When MnCo7 [P-6m2] is calculated with PBEsol (remark: doubtful), the magnetization M is 0.78 Bohr magnetons per atom. When In4Al3Sb4As3 [Imm2] is calculated with r²SCAN, the E_form is -0.31 eV atom⁻¹. We ran HSE06 on Li4IrO4 [I4/m] (remark: not the ground state) and found that its elastic stiffness constant C44 is 32.06 GPa, its largest atomic spin magnetic moment is 1.540 μB, its Poisson's ratio νH in the Hill approximation is 0.300, its isotropic aggregate VP is 4.700 km/s, its vt (polycrystal) is 2.510 km/s and its ΘD (elastic) is 381.4 K. When PbNbS3 [Pm-3m] is calculated with r²SCAN, the volume per atom is 22.5 Å3/atom. We ran HSE06+D3 on C6H4BrNO [P21/c] (at 6 GPa) and found that its distance from N to its farthest first-shell neighbor is 1.334 Å and its relative volume variation is -23.63 %. When Ag3AsS4 [Pmn21] (under biaxial strain of +2% in the (100) plane) is calculated with r²SCAN, the volume per atom is 22.9 Å3/atom. As measured, unstrained Ag3AsS4 (Pmn21) has a volume of 22.33 Å³/atom (diffraction). We ran LDA on α-KrF2 [I4/mmm] (remark: doubtful) and found that its harmonic mean of the directional hole effective masses is 2.095 m_0. We ran HLE16 on ScAl2GaN4 [Cmmm] and found that its calculated direct gap Eg,dir is 2.432 eV. We ran LDA (VWN) on Ni6CuAgIn4 [I4/mmm] (in the Ni6CuAgAl4 lattice) and found that its DOS near EF (about ±0.4 eV) is 0.440 states/eV per atom. We ran vdW-DF2 on SnZn4S3Se2 [Imm2] (remark: doubtful: it includes the strain energy of another functional's geometry) and found that its E_form is -0.70 eV atom⁻¹. We ran SevenNet-0 (machine-learned potential) on CaLaPTe [R3m] and found that its lowest Γ-point phonon frequency excluding acoustic modes (imaginary reported as negative) is 82.13 cm-1. We ran HSE06 on NbPt5Pd2 [I4/mmm] (remark: doubtful: it includes the strain energy of another functional's geometry) and found that its E_form is -0.49 eV atom⁻¹. We ran PBEsol on In3AlSb4 [C2/c] and found that its DOS near EF (about ±0.4 eV) is 0.536 states/eV per atom and its energy per atom referenced to the C2/m-ordered phase with 42% unlike pairs is -1.535 meV atom⁻¹. We ran MACE-MPA-0 (machine-learned potential) on AlB4P4Sb [Imm2] and found that its ΘD (elastic) is 524.7 K. We ran SCAN on Sc2HfNiCu2Al3 [Amm2] and found that its DOS near EF (about ±0.2 eV) is 0.535 states/eV per atom. When TbCuAs2 [P4/nmm] (+1.5% biaxial strain in the (001) plane) is calculated with PBEsol, the magnetization M is 1.51 Bohr magnetons per atom. When α-Bi2Te3 (uniaxial [0001] strain of +1.6%) is calculated with r2SCAN+D3(BJ), the volume per atom is 35.3 Å3/atom. When unstrained Bi2Te3 (R-3m) is measured, the volume is 33.87 Å³/atom (diffraction). When LaScOSe2 [P4/nmm] is calculated with revPBE0, the calculated Eg is 1.57 eV. We ran LDA on Sb3S3O [P63/m] and found that its volume per atom is 23.2 Å3/atom. When HfTa2Cu3Zn6 [Cmm2] is calculated with PBEsol, the lowest Γ-point phonon frequency excluding acoustic modes (imaginary reported as negative) is 67.66 cm-1. When RhAl3 [P63/mmc] is calculated with PET-MAD-S 1.6 (machine-learned potential) (remark: without LO-TO splitting), the highest Γ-point phonon frequency is 383 cm-1. We ran LDA+SOC on wurtzite GaAs [P63mc] and found that its calculated direct gap Eg,dir is 0.157 eV. When GaAs (F-43m) is measured, the band gap is 1.42 eV (300 K, bulk). We ran r²SCAN on Pt4Cu3Al [I4/mmm] and found that its E_form is -0.48 eV atom⁻¹. We ran mBEEF on CrTe2 [C2/m] (UUD spin structure) (remark: doubtful) and found that its relative energy (ferromagnetic start = 0) is 48.29 meV per Cr atom.